Computed values

At the HSE level, Sc5PdIn4 in P4/mmm (on the lattice of Sc5PdGe4) shows a calculated band gap of 0.00 eV. At the MS-B86bl level, Al$_{3}$Co$_{3}$NbTa in P4mm, no. 99 (+2% (001) biaxial strain, out-of-plane dimension fixed) shows a calculated band gap of 0.00 eV. At the GGA-PBEsol level, ordered Zr$_{0.5}$Ti$_{2.5}$S$_{4}$ in Cmmm, no. 65 (ε_[001] = -1.5%, uniaxial) shows a calculated band gap of 0.00 eV. At the HSE03 level, C$_{10}$F$_{4}$N$_{4}$S$_{4}$ in P2$_{1}$/c, no. 14 (in the unit cell of C$_{10}$H$_{4}$N$_{4}$S$_{4}$) shows a calculated band gap of 1.90 eV. At the WC level, Hf2OBr5 in I4/mmm shows a calculated band gap of 0.00 eV. According to SOGGA, Ga$_{4}$InCu$_{2}$ in C2/m, no. 12 (ε$_{biax}$ = +3% in the (100) plane) has a calculated band gap of 0.00 eV. According to LDA+SOC, Ag$_{3}$CoSc$_{4}$ in P4/mmm, no. 123 (ε_[001] = +2.4%, uniaxial) has a calculated band gap of 0.00 eV. According to HSE, Sc5SiTe4 in I4/m (+1.5% biaxial strain in the (001) plane) has a calculated band gap of 0.00 eV. Experiment gives unstrained Cu2BaSe2 (Pnma) a band gap of 1.63 eV (diffuse reflectance). According to evGW0@r2SCAN, orthorhombic Cu$_{2}$BaSe$_{2}$ (ε$_{biax}$ = +2.4% in the (001) plane) has a calculated band gap of 1.25 eV. According to HSE, ordered In$_{0.6}$Ga$_{0.4}$As in P4/mmm, no. 123 has a calculated band gap of 0.00 eV. According to HSE06+D3, C2N2O6Se2 in C2/c (on the lattice of C2N2O6S2) has a calculated band gap of 4.92 eV. At the B3PW91 level, Pd2Se3 in Cmcm shows a calculated band gap of 1.37 eV.